Calculated properties

CrTiO3 in R3c / PET-OMat-S (machine-learned potential) (remark: without LO-TO splitting) / highest zone-center phonon: 702 cm-1
NbTaHfN3 in Imm2 / PET-OMat-S (machine-learned potential) / volume: 11 Å³/atom
MoW2Ta in P2/m, biaxially strained by +1.5% in the (001) plane / MACE-MPA-0 (machine-learned potential) / volume: 17 Å³/atom
MoPF in P-6m2 / rev-vdW-DF2 (remark: doubtful) / largest spin moment on one atom: 0.448 μB
In4P3N in P-43m / GFN1-xTB (tight binding) / volume: 24 Å³/atom
Ru2TaTi in P4/mmm / r2SCAN / volume: 15 Å³/atom
TaPO in P2_1/c / r2SCAN / volume: 14 Å³/atom
Te-I / optB88-vdW / elastic constant C44: 33.80 GPa / Poisson's ratio (Hill average): 0.243 / longitudinal speed of sound in a polycrystal: 2.865 km/s / transverse speed of sound in a polycrystal: 1.669 km/s / elastic Debye temperature: 169.0 K [lab value: C44 = 31 GPa, Poisson's ratio = 0.33 (hexagonal), longitudinal speed of sound = 2610 m/s (hexagonal, 293 K), transverse speed of sound = 1.41 km/s (polycrystal, 98% dense, ultrasonic pulse-echo), Debye temperature = 153 K (low-temperature value)]
Hf3VC4 in Pm-3m / rev-vdW-DF2 / volume: 12 Å³/atom
MnK2F5 in C2/m / r2SCAN / magnetic moment: 0.5 μB/atom
zinc-blende AlP in F-43m, at a pressure of 1.5 GPa / PET-MAD-S 1.6 (machine-learned potential) / volume: 20 Å³/atom
ZnLaScO4 in I4mm / PBE / electron effective mass: 0.69 m_e